Simulation summary

According to r²SCAN, Cu3AlS4 (I-42m) has a computed VBM–CBM gap of 0.00 eV.

At the HSE level, Na$_6$TeO$_6$ (R$\bar{3}$, rhombohedral) shows a computed VBM–CBM gap of 3.69 eV.

According to r²SCAN, Al$_8$Cu$_4$Dy (I4/mmm, tetragonal) (remark: 4f levels left out) has a computed VBM–CBM gap of 0.00 eV.

At the HSE level, HgAg$_2$SiSeS$_3$ (Cm, monoclinic) shows a computed VBM–CBM gap of 1.34 eV.

According to r2SCANh, Ag3ZrF7 (Cm) has a computed VBM–CBM gap of 3.19 eV.

At the HSE level, KSbS$_2$ (C2/c, monoclinic) shows a computed VBM–CBM gap of 2.21 eV. When it is measured, the band gap is 1.67 eV (polycrystal, 300 K, database entry flagged as not calculated).

At the HSE level, Cd$_2$MgS$_3$ (Cmc2$_1$, orthorhombic) shows a computed VBM–CBM gap of 2.94 eV.

At the r2SCAN+rVV10 level, Rb3SeF (Pm-3m) shows a computed VBM–CBM gap of 2.65 eV.